{"compound": "LaTh3N5", "space_group": "Cm", "method": "r2SCAN", "net magnetization [μB/atom]": 0.0}
{"compound": "TlGaF6", "space_group": "R-3", "method": "r2SCAN", "CBM effective mass [m0]": 0.59}
{"compound": "LiLa2Ir", "space_group": "Fm-3m", "method": "PBE", "ρ_calc [g/cm3]": 8.09, "energy of cohesion [eV per atom]": 4.72, "electronic DOS g(E_F) [per eV per atom]": 0.70}
{"compound": "B2 ZrPd (111) surface", "method": "r²SCAN+rVV10", "surface energy per unit area [J/m²]": 1.9}
{"compound": "Ba2PdBi", "space_group": "Fm-3m", "method": "r2SCAN", "ρ_calc [g/cm3]": 6.99, "E_compound − E_competing phases [meV/atom]": 247, "energy of cohesion [eV per atom]": 3.35, "electronic DOS g(E_F) [per eV per atom]": 0.29}
{"compound": "Pd2P", "space_group": "P-62m", "method": "r2SCAN", "volume per atom [Å^3/atom]": 14}
{"compound": "NdCuSi", "space_group": "I41md", "expt.": "NdCuSi (P63/mmc): volume 20.01 Å³/atom (diffraction)", "method": "PBEsol", "volume per atom [Å^3/atom]": 20}
{"compound": "Ba3AlSnF5", "space_group": "R-3m", "system": "element: F, temperature: 800, vacancies: 0", "method": "PET-MAD, by classical dynamics", "activation energy for F diffusion in the perfect crystal from MD with a universal potential [eV]": 1.25}
{"compound": "ScIr2 (10-12) surface", "space_group": "P63/mmc", "method": "PET-MAD, on a structure that it relaxed and DFT didn't", "C adsorption energy from a machine-learned potential (structure relaxed with the same potential) [eV]": 1.38}
{"compound": "Mg2Ir5B2As", "space_group": "P4/mbm", "method": "r2SCAN", "volume per atom [Å^3/atom]": 13}
{"compound": "RbAcTiO4", "space_group": "P21/c", "method": "r2SCAN", "formation energy per atom [eV per atom]": -3.2}
{"compound": "CdTe with 10^18.3 lithium dopant atoms per cubic centimetre, synthesized at 1000 °C with the anion share set to 0.98", "method": "r²SCAN", "log10 of the free hole concentration p in cm⁻³": 19.15, "acceptor ionization energy [eV]": 0.0498, "base-10 logarithm of the equilibrium solubility in cm⁻³": 21.39, "chemical-potential supersaturation [eV]": -0.920}